## ilmenite-type MgMnO3
r2SCAN+U results
largest local moment: 2.64 Bohr magnetons
volume magnetization μ_0M: 0.72 T
magnetic energy difference ΔE = E_other − E_FM (lowest-energy other order): 2 meV per magnetic atom
experimental value: ordered moment 2.527 μB (for Mn, 3 K, powder neutron diffraction)

## Ba2MoN2 (Ibam)
r2SCAN results
remark: the magnetic order is undecided
largest local moment: 0.03 Bohr magnetons
volume magnetization μ_0M: 0.04 T
absolute value of the spin polarization at E_F: 6 %

## Fe7Ge (Fm-3m)
r2SCAN+rVV10 results
largest local moment: 2.92 Bohr magnetons
volume magnetization μ_0M: 2.27 T
absolute value of the spin polarization at E_F: 36 %
magnetic energy difference ΔE = E_other − E_FM (lowest-energy other order): 132 meV per magnetic atom

## CuTi2Te4 (Fd-3m, cubic)
r2SCAN results
largest local moment: 0.58 Bohr magnetons
volume magnetization μ_0M: 0.07 T
absolute value of the spin polarization at E_F: 87 %
magnetic energy difference ΔE = E_other − E_FM (lowest-energy other order): 13 meV per magnetic atom

## Y2IrO5 (P21/c, monoclinic)
r2SCAN results
largest local moment: 0.52 Bohr magnetons
volume magnetization μ_0M: 0.00 T
magnetic energy difference ΔE = E_other − E_FM (lowest-energy other order): -7 meV per magnetic atom

## Fe3CoB3 (Pnma)
r2SCAN results
largest local moment: 2.42 Bohr magnetons
volume magnetization μ_0M: 1.58 T
absolute value of the spin polarization at E_F: 51 %
magnetic energy difference ΔE = E_other − E_FM (lowest-energy other order): 61 meV per magnetic atom

## Nb3Fe3C (Fd-3m, cubic)
r2SCAN results
largest local moment: 2.67 Bohr magnetons
volume magnetization μ_0M: 0.75 T
absolute value of the spin polarization at E_F: 41 %
magnetic energy difference ΔE = E_other − E_FM (lowest-energy other order): 161 meV per magnetic atom

## GaMoO2 (P21/m, monoclinic)
r2SCAN results
largest local moment: 0.51 Bohr magnetons
volume magnetization μ_0M: 0.00 T
absolute value of the spin polarization at E_F: 0.00 %
magnetic energy difference ΔE = E_other − E_FM (lowest-energy other order): -47 meV per magnetic atom

## CuMgV2O6 (Amm2, orthorhombic)
r2SCAN+U results
largest local moment: 0.74 Bohr magnetons
volume magnetization μ_0M: 0.00 T
magnetic energy difference ΔE = E_other − E_FM (lowest-energy other order): -1 meV per magnetic atom

## LaMnFeCrN4 (P4/nmm)
r2SCAN results
remark: the magnetic order is undecided
largest local moment: 3.36 Bohr magnetons
volume magnetization μ_0M: 0.00 T
absolute value of the spin polarization at E_F: 0.00 %
magnetic energy difference ΔE = E_other − E_FM (lowest-energy other order): -57 meV per magnetic atom

## CuTaF8 (P2/c)
r2SCAN+rVV10 results
remark: the magnetic order is undecided
largest local moment: 1.21 Bohr magnetons
volume magnetization μ_0M: 0.18 T
magnetic energy difference ΔE = E_other − E_FM (lowest-energy other order): 0.0 meV per magnetic atom

## V2Sn (I4/mmm)
r2SCAN results
largest local moment: 1.73 Bohr magnetons
volume magnetization μ_0M: 0.00 T
magnetic energy difference ΔE = E_other − E_FM (lowest-energy other order): -123.7 meV per magnetic atom

## YMnCo4 (F-43m)
r2SCAN results
largest local moment: 3.95 Bohr magnetons
volume magnetization μ_0M: 1.40 T
absolute value of the spin polarization at E_F: 77 %
magnetic energy difference ΔE = E_other − E_FM (lowest-energy other order): 99 meV per magnetic atom

## Cr4TcMn5H10 (P4/mmm, tetragonal)
r2SCAN results
largest local moment: 2.63 Bohr magnetons
volume magnetization μ_0M: 0.00 T
absolute value of the spin polarization at E_F: 0.00 %

## FeVO4 (iron orthovanadate) (I-4, tetragonal)
r2SCAN+U results
largest local moment: 3.78 Bohr magnetons
volume magnetization μ_0M: 0.00 T
magnetic energy difference ΔE = E_other − E_FM (lowest-energy other order): -19.4 meV per magnetic atom
experimental value: FeVO4 (P-1): ordered moment 4.51 μB (for Fe, the largest of three sites, along the ellipse's major axis, at 2 K, by neutron diffraction)

## Ni3HfO5 (Cmcm)
r2SCAN+U results
largest local moment: 1.67 Bohr magnetons
volume magnetization μ_0M: 0.00 T
magnetic energy difference ΔE = E_other − E_FM (lowest-energy other order): -65.9 meV per magnetic atom

## Gd2MoO5 (P42/m, tetragonal)
r2SCAN results
largest local moment: 6.84 Bohr magnetons
volume magnetization μ_0M: 0.00 T
magnetic energy difference ΔE = E_other − E_FM (lowest-energy other order): -3 meV per magnetic atom

## Fe5N (P2/m)
r2SCAN results
largest local moment: 3.12 Bohr magnetons
volume magnetization μ_0M: 2.37 T
absolute value of the spin polarization at E_F: 58 %
magnetic energy difference ΔE = E_other − E_FM (lowest-energy other order): 34 meV per magnetic atom

## K2VO(SeO4)2 (P212121)
r2SCAN+U+rVV10 results
remark: the magnetic order is undecided
largest local moment: 0.73 Bohr magnetons
volume magnetization μ_0M: 0.05 T
magnetic energy difference ΔE = E_other − E_FM (lowest-energy other order): 0.0 meV per magnetic atom

## LaFe4Sb12 (Im-3)
r2SCAN results
largest local moment: 1.13 Bohr magnetons
volume magnetization μ_0M: 0.00 T
absolute value of the spin polarization at E_F: 0.00 %
magnetic energy difference ΔE = E_other − E_FM (lowest-energy other order): -16 meV per magnetic atom

## CuMgNi2O4 (I4/mmm)
r2SCAN+U results
remark: the magnetic order is undecided
largest local moment: 1.65 Bohr magnetons
volume magnetization μ_0M: 0.00 T

## Hf3V2C2 (I4/mmm)
PBEsol results
largest local moment: 0.94 Bohr magnetons
volume magnetization μ_0M: 0.00 T
absolute value of the spin polarization at E_F: 0.00 %
magnetic energy difference ΔE = E_other − E_FM (lowest-energy other order): -51 meV per magnetic atom

## NdFeTe3 (Pmc21)
r2SCAN+rVV10 results
remark: 4f moments left out
largest local moment: 3.25 Bohr magnetons
volume magnetization μ_0M: 0.00 T
absolute value of the spin polarization at E_F: 0.00 %
magnetic energy difference ΔE = E_other − E_FM (lowest-energy other order): -162 meV per magnetic atom

## YC (yttrium monocarbide) (Cmcm, orthorhombic)
r2SCAN+rVV10 results
largest local moment: 0.04 Bohr magnetons
volume magnetization μ_0M: 0.06 T
absolute value of the spin polarization at E_F: 10 %

## Na3La9Gd4Ru4I20 (P1, triclinic)
r2SCAN results
largest local moment: 7.06 Bohr magnetons
volume magnetization μ_0M: 0.00 T
magnetic energy difference ΔE = E_other − E_FM (lowest-energy other order): -10 meV per magnetic atom

## MnScN2 (P4/mmm, tetragonal)
r2SCAN results
largest local moment: 3.53 Bohr magnetons
volume magnetization μ_0M: 0.00 T
absolute value of the spin polarization at E_F: 0.00 %
magnetic energy difference ΔE = E_other − E_FM (lowest-energy other order): -38 meV per magnetic atom

## Ta5W2Fe6 (R-3m)
r2SCAN results
largest local moment: 2.34 Bohr magnetons
volume magnetization μ_0M: 0.00 T
absolute value of the spin polarization at E_F: 0.00 %
magnetic energy difference ΔE = E_other − E_FM (lowest-energy other order): -44 meV per magnetic atom

## Th5CdAs4 (R3m, rhombohedral)
r2SCAN+rVV10 results
remark: the magnetic order is undecided
largest local moment: 0.11 Bohr magnetons
volume magnetization μ_0M: 0.02 T
absolute value of the spin polarization at E_F: 11 %

## NiV2O6 (nickel(II) metavanadate) (P42/mnm, tetragonal)
r2SCAN+U results
largest local moment: 1.64 Bohr magnetons
volume magnetization μ_0M: 0.00 T
magnetic energy difference ΔE = E_other − E_FM (lowest-energy other order): -3.2 meV per magnetic atom

## MoMn3C (P-4m2, tetragonal)
r2SCAN results
largest local moment: 2.35 Bohr magnetons
volume magnetization μ_0M: 0.00 T
absolute value of the spin polarization at E_F: 0.00 %

## CoPt2Te4 (C2/m, monoclinic)
r2SCAN+rVV10 results
largest local moment: 1.52 Bohr magnetons
volume magnetization μ_0M: 0.00 T
absolute value of the spin polarization at E_F: 0.00 %
magnetic energy difference ΔE = E_other − E_FM (lowest-energy other order): -11 meV per magnetic atom

## Ni4Pd11ZnSe2 (Pmmm)
r2SCAN results
remark: the magnetic order is undecided
largest local moment: 1.04 Bohr magnetons
volume magnetization μ_0M: 0.00 T
absolute value of the spin polarization at E_F: 0.00 %
magnetic energy difference ΔE = E_other − E_FM (lowest-energy other order): -1 meV per magnetic atom